Calculated properties

When BiInSe3 (P21/m) is calculated with HSE06 with spin-orbit coupling, the spin splitting at the bottom of the conduction band with the HSE06 hybrid functional is 0.000 meV, the bandgap calculated using HSE06 with SOC is 0.65 eV, the valence-band-edge spin splitting calculated with HSE06 is 0.000 meV, the Rashba parameter at the conduction band minimum (HSE06) is 0.00 eV Å, the HSE06 Rashba coefficient αR at the VBM is 0.00 eV Å and the Eg^dir − Eg (HSE06+SOC) is 0.17 eV. Measurements on BiInSe3 (alloy, R-3m) find a band gap of 0.85 eV (film, optical).

We ran HSE06 with spin-orbit coupling on Ca2CdAs2 (Cmc21) and found that its spin splitting at the bottom of the conduction band with the HSE06 hybrid functional is 0.000 meV, its bandgap calculated using HSE06 with SOC is 1.49 eV, its HSE06 share of the spin texture along one axis near the VBM is 83 %, its valence-band-edge spin splitting calculated with HSE06 is 1 meV, its HSE06 valence-band split-off energy is 0.277 eV and its Rashba parameter at the conduction band minimum (HSE06) is 0.01 eV Å. Measurements on it find a band gap of 1.0 eV (UV/vis absorption).

When Ga2(HPO3)3·4H2O (P21) is calculated with HSE06 with spin-orbit coupling, the spin splitting at the bottom of the conduction band with the HSE06 hybrid functional is 0.000 meV, the bandgap calculated using HSE06 with SOC is 7.44 eV, the valence-band-edge spin splitting calculated with HSE06 is 2 meV, the Rashba parameter at the conduction band minimum (HSE06) is 0.00 eV Å, the Eg^dir − Eg (HSE06+SOC) is 0.00 eV and the valence-band-edge valley splitting calculated with HSE06 is 0.000 meV.

We ran HSE06 with spin-orbit coupling on ScHTeS (Cmc21) and found that its spin splitting at the bottom of the conduction band with the HSE06 hybrid functional is 0.000 meV, its bandgap calculated using HSE06 with SOC is 0.78 eV, its HSE06 share of the spin texture along one axis near the VBM is 100 %, its valence-band-edge spin splitting calculated with HSE06 is 0.000 meV, its HSE06 Rashba coefficient αR at the VBM is 0.06 eV Å and its Eg^dir − Eg (HSE06+SOC) is 0.69 eV.

When antimony(III) telluride (C2/m) is calculated with HSE06 with spin-orbit coupling, the spin splitting at the bottom of the conduction band with the HSE06 hybrid functional is 0.000 meV, the bandgap calculated using HSE06 with SOC is 0.20 eV, the valence-band-edge spin splitting calculated with HSE06 is 0.000 meV, the Rashba parameter at the conduction band minimum (HSE06) is 0.00 eV Å, the HSE06 Rashba coefficient αR at the VBM is 0.00 eV Å and the Eg^dir − Eg (HSE06+SOC) is 0.30 eV. Measurements on Sb2Te3 (phase not stated) find a band gap of 0.3 eV (approximate value, p-type).

When La4BiO4(SO4)(OH)S2 (Pc) is calculated with HSE06 with spin-orbit coupling, the spin splitting at the bottom of the conduction band with the HSE06 hybrid functional is 570 meV, the bandgap calculated using HSE06 with SOC is 2.52 eV, the valence-band-edge spin splitting calculated with HSE06 is 43 meV, the Eg^dir − Eg (HSE06+SOC) is 0.15 eV and the valence-band-edge valley splitting calculated with HSE06 is 0.000 meV.

We ran HSE06 with spin-orbit coupling on Sc(SeH)S (Cmc21) and found that its spin splitting at the bottom of the conduction band with the HSE06 hybrid functional is 0.000 meV, its bandgap calculated using HSE06 with SOC is 1.75 eV, its valence-band-edge spin splitting calculated with HSE06 is 0.000 meV, its HSE06 Rashba coefficient αR at the VBM is 0.02 eV Å, its Eg^dir − Eg (HSE06+SOC) is 0.59 eV and its valence-band-edge valley splitting calculated with HSE06 is 0.000 meV.

When Ba5Sb2Te5F6 (Pm) is calculated with HSE06 with spin-orbit coupling, the spin splitting at the bottom of the conduction band with the HSE06 hybrid functional is 1 meV.

We ran HSE06 with spin-orbit coupling on bismuth telluride (R-3m) and found that its spin splitting at the bottom of the conduction band with the HSE06 hybrid functional is 0.000 meV, its bandgap calculated using HSE06 with SOC is 0.17 eV, its valence-band-edge spin splitting calculated with HSE06 is 0.000 meV, its Rashba parameter at the conduction band minimum (HSE06) is 0.00 eV Å, its HSE06 Rashba coefficient αR at the VBM is 0.00 eV Å and its Eg^dir − Eg (HSE06+SOC) is 0.00 eV. Experimentally, it has a band gap of 0.15 eV (0 K).

When BaZnAsP (Imm2) is calculated with HSE06 with spin-orbit coupling, the spin splitting at the bottom of the conduction band with the HSE06 hybrid functional is 0.000 meV, the bandgap calculated using HSE06 with SOC is 0.40 eV, the valence-band-edge spin splitting calculated with HSE06 is 0.000 meV, the Rashba parameter at the conduction band minimum (HSE06) is 0.03 eV Å, the Eg^dir − Eg (HSE06+SOC) is 0.08 eV and the valence-band-edge valley splitting calculated with HSE06 is 0.000 meV.

We ran HSE06 with spin-orbit coupling on HgW2PS3 (P-6m2) and found that its spin splitting at the bottom of the conduction band with the HSE06 hybrid functional is 25 meV, its bandgap calculated using HSE06 with SOC is 1.06 eV, its valence-band-edge spin splitting calculated with HSE06 is 493 meV, its Eg^dir − Eg (HSE06+SOC) is 0.00 eV and its valence-band-edge valley splitting calculated with HSE06 is 493 meV.

We ran HSE06 with spin-orbit coupling on antifluorite lithium telluride (Fm-3m) and found that its spin splitting at the bottom of the conduction band with the HSE06 hybrid functional is 0.000 meV, its bandgap calculated using HSE06 with SOC is 2.89 eV, its valence-band-edge spin splitting calculated with HSE06 is 0.000 meV, its HSE06 valence-band split-off energy is 0.914 eV, its Rashba parameter at the conduction band minimum (HSE06) is 0.00 eV Å and its HSE06 Rashba coefficient αR at the VBM is 0.00 eV Å.

We ran HSE06 with spin-orbit coupling on Rb2Po2O5 (P21/c) and found that its spin splitting at the bottom of the conduction band with the HSE06 hybrid functional is 0.000 meV, its bandgap calculated using HSE06 with SOC is 1.32 eV, its valence-band-edge spin splitting calculated with HSE06 is 0.000 meV, its Rashba parameter at the conduction band minimum (HSE06) is 0.00 eV Å, its HSE06 Rashba coefficient αR at the VBM is 0.00 eV Å and its Eg^dir − Eg (HSE06+SOC) is 0.00 eV.

When LiW2N4H3 (Pm) is calculated with HSE06 with spin-orbit coupling, the spin splitting at the bottom of the conduction band with the HSE06 hybrid functional is 40 meV, the bandgap calculated using HSE06 with SOC is 1.84 eV, the HSE06 share of the spin texture along one axis near the VBM is 55 %, the valence-band-edge spin splitting calculated with HSE06 is 1 meV, the HSE06 Rashba coefficient αR at the VBM is 0.07 eV Å and the Eg^dir − Eg (HSE06+SOC) is 0.66 eV.

When Tl2HgSnSe4 (I-42m) is calculated with HSE06 with spin-orbit coupling, the spin splitting at the bottom of the conduction band with the HSE06 hybrid functional is 0.000 meV, the bandgap calculated using HSE06 with SOC is 0.93 eV, the valence-band-edge spin splitting calculated with HSE06 is 0.000 meV, the Rashba parameter at the conduction band minimum (HSE06) is 0.05 eV Å, the HSE06 Rashba coefficient αR at the VBM is 0.00 eV Å and the Eg^dir − Eg (HSE06+SOC) is 0.00 eV. Experimentally, it has a band gap of 1.26 eV.

When WSeBr4 (P21) is calculated with HSE06 with spin-orbit coupling, the spin splitting at the bottom of the conduction band with the HSE06 hybrid functional is 35 meV, the bandgap calculated using HSE06 with SOC is 1.89 eV, the valence-band-edge spin splitting calculated with HSE06 is 153 meV, the Eg^dir − Eg (HSE06+SOC) is 0.08 eV and the valence-band-edge valley splitting calculated with HSE06 is 153 meV.